compound	space group	case	method	remark	magnetization M [Bohr magnetons per atom]	experimental value
Hf2S5TeV	P3m1	-	PBEsol+SOC	-	0.13	-
Ca2MnO3Br	P4/nmm	-	r2SCAN meta-GGA	not the ground state	0.57	-
F6LuV	Fm-3m	-	AM05	-	0.25	-
Co2FeMn3	P4/mmm	-	DFT (PBEsol)	-	1.83	-
H4Pb2CuO4Cl2	P4mm	-	r2SCAN meta-GGA	-	0.08	-
D019 Fe3Ge	P63/mmc	-	DFT-LDA	-	1.16	saturation moment per atom = 1.5 μB (hexagonal)
Br6KMo	R-3m	-	HSEsol	-	0.12	-
CoFe2Ge	P4/mmm	-	rVV10	-	1.29	CoFe2Ge (F-43m): saturation moment per atom = 1.35 μB (polycrystal, 5 K, SQUID magnetometry at 5 T)
Mn6Ni4PdPt3	P1	-	r2SCAN meta-GGA	not the ground state	2.02	-
ordered MoIn0.5Ga0.5O4	Imm2	-	MN15-L	-	0.17	-
W2MoVTe8	P3m1	+1.5% biaxial strain in the (0001) plane, other dimensions held	rev-vdW-DF2	-	0.08	-
GeMn	Pm-3m	-	HSE06 hybrid DFT	-	2.10	GeMn (B20, P213): saturation moment per atom = 0.95 μB (in a saturating field, 5 K, approximate; field-induced technical saturation above about 13 T, helimagnet, magnetization curves)
FeMnNbSc	P42/mmc	biaxially strained by +1.5% in the (001) plane	r2SCAN meta-GGA	-	0.81	-
As4Ba2Cr4N	Pmmm	↑↓↑↓ spin stacking of (100) planes	HSE06 hybrid DFT	-	0.08	-
Ni3O6Pt	R3	-	rVV10	not the ground state	0.40	-
Cr2Ge2Np	I4/mmm	-	HSE06 hybrid DFT	-	0.73	-
Fe5Ir4	I4/mmm	+2.4% shear strain between [110] and [001]	r2SCAN meta-GGA	not the ground state	1.55	-
Gd3Si7	Cmmm	-	DFT (PBEsol)	-	2.08	-
Au2V	Cmcm	uniaxially strained by -4.5% along [100]	DFT-LDA	-	0.00	-
FeNSc3	Pm-3m	-	DFT-LDA	-	0.20	-
CoCu8	I4/mmm	-	HISS	-	0.21	-
MnPt3	P63/mmc	-	OFR2	-	1.10	MnPt3 (Cu3Au type, Pm-3m): saturation moment per atom = 1.03 μB (77 K)
Al2Ir2MnRuZr2	P-4m2	-	HSE06 hybrid DFT	-	0.62	-
Cu3Mo4Ni3	P3m1	lattice fixed to that of Mo4Ru3Ni3	DFT (PBEsol)	-	0.01	-
MnO4S	Cmcm	biaxially strained by -2.4% in the (001) plane	PBEsol+U	-	0.83	-
C4Mn3	Immm	-	r2SCAN meta-GGA	-	1.11	-
CrCu2Se4	Aem2	-	DFT-LDA	-	0.13	-
BaSrScRuO6	F-43m	-	TASK	not the ground state	0.30	-
NpSn3	Pm-3m	biaxially strained by +3% in the (001) plane	DFT-LDA	-	0.00	-
Nb2MnTe4	C2/m	spins 120° spiral	WC	-	0.00	-
Ag2CoSiTe4	I-4	-	DFT (PBEsol)	not the ground state	0.31	-
FeMnNiPt	P4mm	-	DFT (PBEsol)	not the ground state	1.90	-